Task: estimate the MS0 result for CdPbTeO₆ (P312).
Answer: harmonic mean of the directional hole effective masses 1.317 m₀

Task: estimate the r2SCAN-L result for Ba₃Lu₂S₆ (I4/mmm).
Answer: mean atomic volume 29.1 A^3/atom

Q: What does DFT (PBEsol) give for Ta₂CuAl (I4/mmm)?
A: The D(E) averaged from about 0.2 eV below to about 0.2 eV above E_F is 0.451 states/eV per atom, the average electron speed at the Fermi level is 5.312 10⁵ m/s, the G_Hill is 67.23 GPa, the E_Hill is 179.3 GPa, the second-order elastic constant C11 is 221.6 GPa and the second-order elastic constant C12 is 188.4 GPa.

Task: estimate the r2SCANh result for fergusonite LaNbO₄.
Answer: calculated smallest direct gap 5.241 eV
In the lab, it shows a band gap of 4.35 eV (monoclinic fergusonite, powder, UV-vis diffuse reflectance).

Task: estimate the r2SCAN meta-GGA result for La₂AuZnSi₂ (P6̄m2) (remark: without LO-TO splitting).
Answer: highest phonon wavenumber at q = 0 (without LO–TO splitting) 301 cm⁻¹

Task: estimate the HSEsol result for CoSnF6 (R-3).
Answer: largest atomic spin magnetic moment 2.735 Bohr magnetons

Q: What does PET-OMAD-S (machine-learned potential) give for Sc₂RuPt (P4/mmm) (+1% biaxial strain in the (100) plane) (remark: without LO-TO splitting)?
A: The highest phonon wavenumber at q = 0 (without LO–TO splitting) is 327 cm⁻¹.

Task: estimate the N12 result for Ti4MoWAl6 (C2/m).
Answer: D(E) averaged from about 0.4 eV below to about 0.4 eV above E_F 0.626 states/eV per atom, G_Hill 57.94 GPa, E_Hill 151.8 GPa, ΔE_mix vs. Cmmm Ti₂MoAl₃ and Cmmm Ti₂WAl₃ 0.324 meV per atom, ν (Hill average) 0.310 and speed of sound (longitudinal, polycrystalline) 6.098 km s⁻¹